At the HSE06 level, calcite-type magnesium carbonate shows a computed band gap of 7.19 eV.
According to HSE06, CsTi2P3O10F4 (space group No. 13) has a computed band gap of 4.66 eV.
According to HSE06, IrAsSe (space group No. 198) has a computed band gap of 2.12 eV.
At the r2SCAN level, TbNi2As2 (space group I4/mmm) (remark: 4f levels left out) shows a computed band gap of 0.00 eV.
At the HSE06 level, SnInKTe4 (space group No. 23) shows a computed band gap of 1.14 eV.
In experiments on Sr2GeSe4 (Ama2), the band gap is 2.0 eV (optical). At the HSE06 level, Sr2GeSe4 (space group No. 40) shows a computed band gap of 2.71 eV.
According to HSE06, Cs2MnSnCl6 (space group P4/mmm) has a computed band gap of 1.94 eV.
At the HSE06 level, HgMnS2 (space group P-4m2) shows a computed band gap of 1.96 eV.
According to r2SCAN+rVV10, BaGaSi (space group P63/mmc) has a computed band gap of 0.00 eV.
According to HSE06, mercury tungstate (HgWO4) (space group No. 15) has a computed band gap of 3.88 eV.
At the DD-r2SCANH with spin-orbit coupling level, tetragonal BaO2 (space group I4/mmm) shows a computed band gap of 5.27 eV.
According to HSE06, AlSiCN (space group No. 156) has a computed band gap of 4.41 eV.
Experiment gives ZnCa2N2 (I4/mmm) an optical gap of 1.6 eV (roughly, an indirect gap, at 300 K, by diffuse reflectance, on a polycrystal). At the HSE06 level, ZnCa2N2 (space group No. 139) shows a computed band gap of 1.65 eV.
At the r2SCAN+rVV10 level, CsCuS (space group Cmcm) shows a computed band gap of 1.48 eV.
At the HSE06 level, IrSr2H5 (space group No. 107) shows a computed band gap of 1.21 eV.
According to r2SCAN+rVV10, PtSi2P2 (space group No. 4) has a computed band gap of 0.00 eV.